crystal; space group; case; functional; remark; result; measured
Cd4SSeTe2; Pm; -; Stillinger-Weber (force field); -; mean atomic volume 29.9 Å^3/atom; -
AlFeCo2; #63; -; PET-OMat-S (machine-learned potential); -; bulk modulus 182 GPa; -
ordered Hf0.25Ti0.75O2; #71; (001) biaxial strain, ε = +1.5%; GLLB-SC; doubtful; electron effective mass 1.39 m_0; -
Hg2Sr3; #127; -; DFT-PBE; -; calculated E_gap 0.00 eV; -
Ta4CrC5; R-3m; -0.5% biaxial strain in the (10-10) plane; DFT-PBEsol; -; magnetic moment per atom 0.17 μB per atom; -
InScY2Ba4Se10; #8; -; DFT (LDA); -; calculated E_gap 1.35 eV; -
hexagonal WC; P-6m2; at 12 GPa; BLYP; -; "ρ0λ within the basal plane 23.16 10⁻¹⁶ Ω m²; ρ × λ parallel to the c axis 28.61 10⁻¹⁶ Ω m²"; -
PtHfTe4; #10; -; rVV10; -; DOS within ~0.2 eV of EF 0.404 states/eV per atom; -
V3C2F; #115; -; DFT-PBE; -; "DOS within ~0.2 eV of EF 0.838 states/eV per atom; spin polarisation near the Fermi level 18.53 %; largest local magnetic moment (spin contribution) 0.654 Bohr magnetons"; -
SnMgO2; #99; -; HSE06@PBE; -; calculated E_gap 2.26 eV; -
bronze-phase TiO2; -; -; PET-OMat-S (machine-learned potential); without LO-TO splitting; highest Γ-point phonon frequency 820 cm^-1; TiO2 (C2/m): highest zone-centre phonon = 857 cm⁻¹ (nanostructure, Raman spectroscopy)
MgZnHgTe3; Imm2; -1% biaxial strain in the (001) plane; PBE0@PBE; -; calculated E_gap 2.13 eV; -
MgBa2Cl4I2; #139; P = 2 GPa; DFT-PBEsol; -; mean atomic volume 33.6 Å^3/atom; -
SnTiSe4; -; 2D sheet, isotropic in-plane strain of -0.75%; DFT-PBE; -; "average nearest-neighbour interatomic distance 2.609 Å; thickness d from the bottommost to the topmost atom 3.187 Å; shortest center-to-vertex distance in the Sn coordination polyhedron 2.718 Å; longest Sn–X distance (X = first-shell neighbor) 2.764 Å"; -
elpasolite Cs2LiYCl6; Fm-3m; -1.6% uniaxial strain along [001]; HSE06@PBE; -; calculated direct band gap 6.533 eV; unstrained Cs2LiYCl6 (Fm-3m): band gap = 7.5 eV (estimate from optical spectroscopy)
NiCu3; Cmmm; at 6 GPa; DFT-r2SCAN; -; "cell length a 2.643 Å; b-axis lattice constant 4.051 Å; c-axis lattice parameter 8.118 Å; theoretical density 9.526 g/cm³; average nearest-neighbour interatomic distance 2.406 Å; shortest center-to-vertex distance in the Ni coordination polyhedron 2.402 Å"; -
4H-SiC; -; P63mc symmetry prior to optimization; WC; -; "isotropic shear modulus μ (Hill approximation) 188.0 GPa; VRH Young's modulus 438.3 GPa; c11 494.5 GPa; c12 109.3 GPa; c13 53.86 GPa"; "Young's modulus = 480 GPa (4H, single crystal, 298 K, p-type layer, doubly-clamped beams, resonant beam frequency), C11 = 502 GPa (hexagonal (4H, 6H), single crystal, one value given for both 4H and 6H), C12 = 95 GPa (hexagonal (4H, 6H), single crystal, one value given for both 4H and 6H), C13 = 52 GPa (4H, 300 K); SiC (phase not stated): shear modulus = 170 GPa (polycrystal, 298 K)"
rock-salt LiCl; Fm-3m; -; rSCAN; -; calculated direct band gap 7.202 eV; band gap = 9.5 eV (NaCl structure, approximate value)
Ta3ZrC4; #12; -; DFT-r2SCAN; -; mean atomic volume 11.6 Å^3/atom; -
Si4CGe3; Amm2; -3% uniaxial strain along [100]; DFT-PBE; doubtful; DOS within ~0.2 eV of EF 0.116 states/eV per atom; -
ordered Zr0.5Ti0.5O2; #8; (001) biaxial strain, ε = +3%; PET-OMat-S+D3(BJ) (machine-learned potential); doubtful; "elastic strain energy 15.80 meV/atom; mean in-plane stress (negative in compression) 6.222 GPa"; -
AlIn3PSb3; R3m; -; DFT-PBEsol; without LO-TO splitting; highest Γ-point phonon frequency 352 cm^-1; -
BiBaNa; #189; (0001) biaxial strain, ε = +0.75%; HSE06@PBE; -; calculated E_gap 0.89 eV; -
Pb3SnO4; #107; (001) biaxial strain, ε = +2.4%; SCAN; -; calculated E_gap 1.17 eV; -